Relaxed structures from a DFT study of F on O's site in SiO2 (P3221)

They can include metastable forms and reference structures, such as a clean host or a free molecule. Learned potentials proposed many of the starting structures, and made any amorphous part.

A periodic cell (FO47Si24, atomic moments summing to 0.5 μB), relaxed in r2SCAN with forces of up to 0.11 eV/Å left:
72
Lattice="-4.9196 -8.521 0 -9.8392 0 0 0 0 -10.8317" pbc="T T T"
Si -8.481 -6.295 -10.825
Si -10.987 -2.064 -10.808
O -7.001 -6.112 -10.21
O -11.966 -6.029 -10.242
O -4.609 -1.777 -10.223
O -9.553 -1.798 -10.129
O -4.533 -7.088 -9.938
O -9.504 -6.773 -9.666
O -2.188 -2.62 -9.691
O -7.065 -2.443 -9.642
Si -5.907 -6.715 -9.148
Si -10.975 -6.517 -9.058
Si -3.642 -2.327 -9.052
Si -8.517 -2.237 -8.975
O -6.53 -8.056 -8.453
O -11.516 -7.886 -8.394
O -4.272 -3.694 -8.418
O -9.012 -3.628 -8.337
O -10.92 -5.384 -7.906
O -3.525 -1.217 -7.879
O -8.439 -1.121 -7.802
F -6.461 -4.919 -7.396
Si -2.586 -0.049 -7.271
Si -12.471 -8.43 -7.21
Si -9.989 -4.261 -7.22
Si -5.146 -4.053 -7.107
O -8.409 -7.363 -6.686
O -13.432 -7.25 -6.665
O -10.95 -3.13 -6.586
O -5.819 -2.716 -6.563
O -9.082 -4.896 -6.047
O -4.241 -4.808 -6.014
O -1.707 -0.635 -6.046
O -6.656 -0.38 -5.94
Si -8.53 -6.297 -5.472
Si -3.662 -6.206 -5.428
Si -1.196 -2.025 -5.409
Si -6.06 -1.741 -5.314
O -7.103 -6.08 -4.761
O -12.041 -5.989 -4.771
O -9.585 -1.791 -4.749
O -4.638 -1.531 -4.597
O -9.564 -6.833 -4.359
O -4.641 -6.78 -4.281
O -2.223 -2.539 -4.271
O -7.085 -2.43 -4.272
Si -10.991 -6.559 -3.672
Si -6.091 -6.572 -3.605
Si -8.548 -2.274 -3.612
Si -3.637 -2.253 -3.553
O -11.459 -7.993 -3.085
O -6.574 -7.968 -2.951
O -9.014 -3.679 -2.977
O -4.224 -3.65 -2.996
O -10.855 -5.474 -2.472
O -6.031 -5.453 -2.438
O -8.479 -1.16 -2.442
O -3.478 -1.244 -2.313
Si -7.481 -0.019 -1.891
Si -9.944 -4.312 -1.812
Si -5.115 -4.288 -1.801
Si -2.567 -0.045 -1.753
O -13.251 -7.277 -1.389
O -8.443 -7.414 -1.162
O -10.876 -3.157 -1.169
O -6.053 -3.15 -1.145
O -6.586 -0.617 -0.683
O -9.005 -4.911 -0.639
O -4.158 -4.893 -0.639
O -1.64 -0.649 -0.578
Si -13.391 -6.299 -0.118
Si -6.082 -1.997 -0.01
